DFT results

GGA-PBE run on hafnium silicate (P21), -3% equibiaxial strain in (001) finished: theoretical smallest direct gap = 4.791 eV
MACE-MPA-0 (machine-learned potential) run on Cs2HgS2 (Pbam), -1.2% equibiaxial strain in (010) finished: volume = 38 Å³ per atom
HSE06@PBE run on GeSb2Se2Te2, nanosheet, uniaxial strain of -0.75% parallel to the shortest primitive vector (remark: doubtful) finished: electron affinity = 5.3 eV
SevenNet-0 (machine-learned potential) run on CrFeZnTl (P4mm) (remark: not the ground state; without LO-TO splitting) finished: highest zone-center phonon = 206 cm⁻¹
r2SCAN+D3(BJ) run on Bi2Sb4SeTe8 (Cm), +4.5% equibiaxial strain in (100) finished: longest distance from Sb to its first shell of neighbours = 3.257 Å, strain normal to the (100) plane = -4.719 %
MS2 run on RuOCl2, nanosheet, in-plane ε_xx = ε_yy = +2% finished: density of states within about 0.2 eV of the Fermi level = 0.283 states/eV per atom
BLYP run on ordered Sc0.8In0.2N (I4/mmm) finished: volume = 12 Å³ per atom
WC run on Mg4NSbI2 (I-4m2) finished: theoretical band gap = 0.0 eV
GGA-PBE run on Sr2BiAsO6 (I4/m), -4.5% biaxial strain in (001), no Poisson relaxation finished: theoretical smallest direct gap = 2.677 eV
GGA-PBEsol run on ordered Sn0.2Ge0.8Se (R3m) finished: volume = 23 Å³ per atom
r²SCAN run on Mn6SSe4Te (P3m1) finished: density of states within about 0.4 eV of the Fermi level = 0.114 states/eV per atom, spin polarisation near the Fermi level = -30.82 %, largest spin moment on one atom = 4.472 μB
PET-OMat-S (machine-learned potential) run on KTlAl2F8 (Cmmm), +2% biaxial strain in (001), no Poisson relaxation finished: energy relative to the unstrained cell = 3.718 meV/atom, mean in-plane stress, positive in tension = 1.998 GPa
r2SCAN+SOC run on ordered In0.6Ga0.4N (R3m) (remark: doubtful: it includes the strain energy of another functional's geometry) finished: formation energy = -0.2 eV per atom
r²SCAN run on Hf2Pb3C3Sn2 (R3m) finished: density of states within about 0.2 eV of the Fermi level = 0.448 states/eV per atom
GGA-PBEsol run on GaAl2Sb3 (P3m1), P = 4 GPa finished: lattice constant a = 4.257 Å, lattice constant c = 10.42 Å, density = 4.964 g/cm³, mean distance to the nearest neighbour = 2.602 Å, shortest distance from Al to its first shell of neighbours = 2.608 Å, longest distance from Al to its first shell of neighbours = 2.616 Å
r2SCAN+rVV10 run on fct CoPt finished: density of states within about 0.2 eV of the Fermi level = 0.788 states/eV per atom, mean Fermi velocity = 4.441 10⁵ m/s, spin polarisation near the Fermi level = -62.65 %, largest spin moment on one atom = 2.160 μB; vs experiment: ordered moment = 1.7 μB (for Co, on a powder)
r2SCAN+rVV10 run on WPBr (P-6m2) finished: density of states within about 0.2 eV of the Fermi level = 0.836 states/eV per atom
MACE-MPA-0 (machine-learned potential) run on Sc5InN6 (P2/m), under uniaxial strain of +2% in the [010] direction, other dimensions fixed (remark: without LO-TO splitting) finished: highest zone-center phonon = 611 cm⁻¹
MACE-MPA-0 (machine-learned potential) run on ScLuO3 (P3m1) finished: formation energy = -3.7 eV per atom
r²SCAN run on CrRbO2 (R-3m), at 10 GPa finished: largest spin moment on one atom = 2.862 μB
GGA-PBEsol run on Cu2CdMnCl6 (R3) finished: electron effective mass = 0.60 electron masses
GGA-PBEsol run on B4N3P (Amm2) finished: lowest optical phonon at the zone centre (negative if imaginary) = 268.4 cm⁻¹
GGA-PBEsol run on TlCuO (P4322) finished: hole mass (harmonic mean over directions) = 1.667 m_e, elastic constant C11 = 52.98 GPa, elastic constant C12 = 49.40 GPa, elastic constant C13 = 43.57 GPa, elastic constant C33 = 40.33 GPa
GGA-PBE run on CoNiTe2 (P-3m1), under uniaxial strain of +2% in the [0001] direction, other dimensions fixed finished: lowest optical phonon at the zone centre (negative if imaginary) = 86.98 cm⁻¹
PBE+D3(BJ) run on SnReS3Se (P3m1), +2.4% uniaxial strain along [0001] finished: lattice constant a = 3.431 Å, lattice constant c = 12.13 Å, density = 6.447 g/cm³, mean distance to the nearest neighbour = 2.520 Å, shortest distance from Sn to its first shell of neighbours = 2.565 Å, longest distance from Sn to its first shell of neighbours = 2.702 Å
r²SCAN run on Sb2O3 (Fdd2), on the lattice of Au2O3 finished: theoretical band gap = 1.2 eV; vs experiment: unstrained Sb2O3 (senarmontite, Fd-3m): band gap = 4.2 eV
HSE06 run on KF, sheet finished: theoretical band gap = 6.6 eV
GFN1-xTB (tight binding) run on ordered Hf0.25Ti0.75O2 (Cmmm), uniaxial strain ε = +2% along [100] finished: volume = 10 Å³ per atom
GGA-PBE run on Si2GeSb4 (P21/m) finished: volume = 33 Å³ per atom
CHGNet 0.3.0 (machine-learned potential) run on CuAlCr4S8 (F-43m), -0.75% biaxial strain in the (001) plane finished: volume = 18 Å³ per atom
GGA-PBEsol run on PdFe2 (Fmmm), using the MnFe2 cell parameters finished: density of states within about 0.2 eV of the Fermi level = 0.985 states/eV per atom, mean Fermi velocity = 3.788 10⁵ m/s, spin polarisation near the Fermi level = 4.97 %, largest spin moment on one atom = 2.360 μB
LDA run on ordered Na0.5Li0.5AsSe2 (Cm), uniaxial strain ε = +2% along [010] finished: electron effective mass = 0.14 electron masses